Computed values

In the lab, As (R-3m) shows a Young's modulus of 39 GPa. simple cubic arsenic was studied in DFT-PBEsol, where its density of states N(E) averaged over approximately EF ± 0.2 eV equals 0.420 states/eV per atom, its isotropic shear modulus μ (Hill approximation) equals 41.65 GPa, its Hill Young's modulus EH equals 107.9 GPa, its elastic constant C11 equals 196.4 GPa, its elastic constant C12 equals 33.13 GPa and its elastic constant C44 equals 25.60 GPa.
Within DFT-PBEsol, rock-salt titanium(IV) carbide (under 5 GPa) is found to have a density of states N(E) averaged over approximately EF ± 0.2 eV of 0.148 states/eV per atom and a Fermi velocity averaged over the Fermi surface of 5.645 10⁵ m/s.
Within DFT-PBE, RuCS in Pmn21 is found to have a density of states N(E) averaged over approximately EF ± 0.2 eV of 0.218 states/eV per atom.
Hf2Au in I4/mmm was studied in DFT-PBEsol, where its density of states N(E) averaged over approximately EF ± 0.2 eV equals 0.360 states/eV per atom and its Fermi velocity averaged over the Fermi surface equals 4.920 10⁵ m/s.
Within DFT-PBE, Hf4CN2 in I-4m2 (-0.75% uniaxial strain along [110]) is found to have a density of states N(E) averaged over approximately EF ± 0.2 eV of 0.573 states/eV per atom, an E(ε) − E(0) of 0.642 meV/atom and a uniaxial stress (tension positive) of -1.978 GPa.
Ag5NiSn2 in Pmm2 was studied in WC, where its density of states N(E) averaged over approximately EF ± 0.2 eV equals 0.335 states/eV per atom.
Within DFT-PBEsol, Ti4CN3 in C2/m (uniaxially strained by -0.8% along [100]) is found to have a density of states N(E) averaged over approximately EF ± 0.2 eV of 0.361 states/eV per atom, an E(ε) − E(0) of 0.924 meV/atom and a uniaxial stress (tension positive) of -3.726 GPa.
PtPb4 in P4/nbm ((100) biaxial strain, ε∥ = -2.25%, ε⊥ = 0) was studied in DFT-PBEsol, where its density of states N(E) averaged over approximately EF ± 0.2 eV equals 0.475 states/eV per atom, its E(ε) − E(0) equals 11.65 meV/atom and its average of the two in-plane principal stresses (tension taken as positive) equals -3.281 GPa.
Within DFT (LDA), ferrous selenide (FeSe) in Fm-3m (remark: not the ground state) is found to have a density of states N(E) averaged over approximately EF ± 0.2 eV of 1.856 states/eV per atom, a Fermi velocity averaged over the Fermi surface of 2.489 10⁵ m/s, a near-EF spin polarization of -74.11 % and a maximum local spin moment of 2.788 μB.
KTiSe2 in R3m (biaxially strained by -4.5% in the (0001) plane) was studied in DFT-r2SCAN, where its density of states N(E) averaged over approximately EF ± 0.2 eV equals 0.338 states/eV per atom, its Fermi velocity averaged over the Fermi surface equals 2.770 10⁵ m/s, its near-EF spin polarization equals 35.35 % and its maximum local spin moment equals 0.742 μB.
Within DFT-PBE, hcp metallic rhodium in P63/mmc (uniaxially strained by +0.5% along [0001]) is found to have a density of states N(E) averaged over approximately EF ± 0.2 eV of 1.750 states/eV per atom, an E(ε) − E(0) of 0.396 meV/atom and a uniaxial stress (tension positive) of 1.456 GPa.
Within DFT-PBE, TiIn in Pm-3m (remark: doubtful) is found to have a density of states N(E) averaged over approximately EF ± 0.2 eV of 1.331 states/eV per atom and a maximum local spin moment of 0.316 μB.
Ti2IrPdSi4 in Pm was studied in DFT-PBE, where its density of states N(E) averaged over approximately EF ± 0.2 eV equals 0.562 states/eV per atom.
Ba2BiVO6 in P4/mmm was studied in DFT-PBE, where its density of states N(E) averaged over approximately EF ± 0.2 eV equals 0.189 states/eV per atom, its near-EF spin polarization equals 55.06 % and its maximum local spin moment equals 0.520 μB.
Experimentally, PtFe (P4/mmm) has an ordered moment of 2.8 μB (for Fe). Within DFT-PBE, PtFe in P-6m2 is found to have a density of states N(E) averaged over approximately EF ± 0.2 eV of 0.759 states/eV per atom, a Fermi velocity averaged over the Fermi surface of 4.085 10⁵ m/s, a near-EF spin polarization of -48.77 % and a maximum local spin moment of 2.813 μB.
NaAuCl2 in Amm2 (at the lattice parameters of NaAgCl2) was studied in DFT-PBEsol (remark: doubtful), where its density of states N(E) averaged over approximately EF ± 0.2 eV equals 0.037 states/eV per atom.
Sn3CdO4 in P4mm (on the lattice of Sn3ZnO4) was studied in DFT (LDA), where its density of states N(E) averaged over approximately EF ± 0.2 eV equals 0.068 states/eV per atom.
Hg2Ga2Se3Te in P3m1 was studied in PBE+D3(BJ), where its density of states N(E) averaged over approximately EF ± 0.2 eV equals 0.451 states/eV per atom.
Within DFT (LDA), 1T-tantalum(IV) selenide in P-3m1 ((0001) biaxial strain, ε∥ = -4.5%, ε⊥ = 0) is found to have a density of states N(E) averaged over approximately EF ± 0.2 eV of 0.441 states/eV per atom, a Fermi velocity averaged over the Fermi surface of 6.717 10⁵ m/s, an E(ε) − E(0) of 55.61 meV/atom and an average of the two in-plane principal stresses (tension taken as positive) of -10.90 GPa.
RuCoPtSi6 in Imm2 (biaxially strained by -0.75% in the (100) plane) was studied in DFT-PBEsol, where its density of states N(E) averaged over approximately EF ± 0.2 eV equals 0.219 states/eV per atom, its E(ε) − E(0) equals 1.444 meV/atom and its average of the two in-plane principal stresses (tension taken as positive) equals -2.121 GPa.
When Fe (Im-3m) is measured, the shear modulus is 80.26 GPa (298 K, 99.9% Fe), the Young's modulus is 212 GPa (polycrystal, 293 K, flexural resonance) and the C11 is 237 GPa (α, bcc, single crystal, 298 K). Within DFT-PBE, bcc Fe in Im-3m is found to have a density of states N(E) averaged over approximately EF ± 0.2 eV of 0.966 states/eV per atom, a Fermi velocity averaged over the Fermi surface of 3.995 10⁵ m/s, a near-EF spin polarization of 46.24 %, an isotropic shear modulus μ (Hill approximation) of 83.94 GPa, a Hill Young's modulus EH of 220.5 GPa and an elastic constant C11 of 286.2 GPa.
CoPt2NiSi4 in Pm ([001], [010] shear strain component = +6.75%) was studied in DFT-PBEsol, where its density of states N(E) averaged over approximately EF ± 0.2 eV equals 0.265 states/eV per atom, its E(ε) − E(0) equals 21.70 meV/atom and its shear stress equals 7.723 GPa.
Within AM05, NiAuSn6Bi2 in C2 is found to have a density of states N(E) averaged over approximately EF ± 0.2 eV of 0.467 states/eV per atom.
IrCoAl2 in P4/mmm was studied in DFT-r2SCAN, where its density of states N(E) averaged over approximately EF ± 0.2 eV equals 0.214 states/eV per atom, its Fermi velocity averaged over the Fermi surface equals 6.485 10⁵ m/s, its near-EF spin polarization equals 38.18 % and its maximum local spin moment equals 0.645 μB.